Calculated properties

Compound & Symmetry & Functional & Remark & Result & measured \\
\hline
ScNaAt4 & P2/m & r2SCAN+rVV10 & - & valence-band density-of-states effective mass 2.4 m_e; VB effective density of states at room temperature 9.4e+19 per cm³; energy separation between the two highest valence bands 0.07 eV & - \\
Rh2PrP2 & P4/nmm & r²SCAN & - & Pr 5d orbital occupancy per atom 2.3; occupied Pr 5d band centre relative to EF -2.95 eV; Rh 4d orbital occupancy per atom 8.3; occupied Rh 4d band centre relative to EF -3.35 eV; P 3p orbital occupancy per atom 3.5; occupied P 3p band centre relative to EF -4.57 eV & - \\
ZnCo4Y & F-43m & r²SCAN & - & Im ε_inter at ħω = 0.5 eV 78; Im ε_inter at ħω = 0.75 eV 70; Im ε_inter at ħω = 1 eV 48; Im ε_inter at ħω = 1.25 eV 30; Im ε_inter at ħω = 1.5 eV 30; Im ε_inter at ħω = 2 eV 18 & - \\
C11H19NO4 & P1 & r2SCAN+rVV10 & - & C 2p orbital occupancy per atom 2.7; occupied C 2p band centre relative to the VBM -4.50 eV; H 1s orbital occupancy per atom 0.7; occupied H 1s band centre relative to the VBM -4.63 eV; O 2p orbital occupancy per atom 4.6; occupied O 2p band centre relative to the VBM -3.61 eV & - \\
Au3K2Cs & P4/mmm & r²SCAN & - & Vzz at the Cs nucleus -3.61 ×10²¹ V/m²; η of the EFG at Cs 0.00; unsigned quadrupole coupling constant (QCC) of Cs 0.300 MHz; highest nuclear quadrupole resonance frequency of cesium 0.064 MHz; Vzz at the K nucleus 0.70 ×10²¹ V/m²; η of the EFG at K 0.00 & - \\
Pr4O4Se3 & Amm2 & HSE06 & 4f levels left out & computed min. direct gap 2.27 eV & band gap 1.9 eV (powder, diffuse reflectance) \\
Cs2N2F & C2/m & r2SCAN+rVV10 & - & bulk modulus B 22 GPa & - \\
LuB3H12 & Fm-3c & r2SCAN + spin-orbit coupling & - & spin-splitting coefficient αCB 0.00 eV Å & - \\
Al6HfSc & P4/mmm & r²SCAN & - & average Sc Bader charge 1.25 e; average Hf Bader charge 0.71 e; average Al Bader charge -0.33 e & - \\
Fe5Sr6O15 & P1 & r2SCAN+U & - & depth of the other spin channel's band edge below the valence band maximum 0.04 eV; fully spin-polarised energy range at the bottom of the conduction band 0.12 eV & - \\
CoCuTl2F6 & I4/mmm & r2SCAN+U & - & μ0M 0.17 T & - \\
RuHfC & P-62m & r²SCAN & - & Vzz at the Hf nucleus -4.97 ×10²¹ V/m²; η of the EFG at Hf 0.61; unsigned quadrupole coupling constant (QCC) of Hf 405 MHz; highest nuclear quadrupole resonance frequency of hafnium 83.4 MHz; Vzz at the Ru nucleus 0.75 ×10²¹ V/m²; η of the EFG at Ru 0.64 & - \\